Computed values

- MnCo2Sn [Fm-3m], +2.25% shear strain between [110] and [001]: mBEEF magnetic moment 1.3 μB/atom [observed: unstrained MnCo2Sn (Fm-3m): saturation moment per atom 1.27 μB (saturation magnetisation)]
- cobalt aluminide [P6/mmm, No. 191]: r²SCAN+SOC magnetic moment 0.7 μB/atom
- F6MnSr [R-3m, No. 166]: N12 magnetic moment 0.4 μB/atom
- NiPd2Zn [Fm-3m, No. 225], same cell size and shape as NiAu2Zn: LAK magnetic moment 0.2 μB/atom
- CuAu-I-type MnPt, under uniaxial strain of +1.6% in the [001] direction: HSE06 magnetic moment 0.0 μB/atom
- Cr2MnSe4 [P-1, No. 2], -3% biaxial strain in (001), no Poisson relaxation: HISS (remark: doubtful) magnetic moment 0.0 μB/atom
- BaFeO3 [Pm-3m, No. 221], -2.25% biaxial strain in (001), no Poisson relaxation: PBEsol magnetic moment 0.7 μB/atom [observed: unstrained BaFeO3 (cubic perovskite, Pm-3m): saturation moment per atom 0.7 μB (powder, in a saturating field, magnetisation)]
- rhombohedral lanthanum ferrite [R-3c, No. 167], +1.2% isotropic strain within the (0001) plane: vdW-DF-C09 magnetic moment 0.7 μB/atom [observed: unstrained LaFeO3 (orthorhombic perovskite, Pnma): saturation moment per atom 0.0088 μB (single crystal, in a saturating field, weak ferromagnetic moment of canted antiferromagnet, bulk)]
- F6NiZr [Fm-3m, No. 225], +1.5% biaxial strain in (001), no Poisson relaxation: PBEsol magnetic moment 0.2 μB/atom
- MnPtTe4 [P2/m, No. 10]: vdW-DF-cx (remark: not the ground state) magnetic moment 0.5 μB/atom
- CMn4P [I422, No. 97]: HSE06 (remark: doubtful: it relaxed to a cell whose proportions differ from the given one's by over 8%) magnetic moment 2.3 μB/atom
- Fe5Mn3 [R32, No. 155]: MS-B86bl (remark: doubtful: it relaxed to a cell whose proportions differ from the given one's by over 8%) magnetic moment 1.3 μB/atom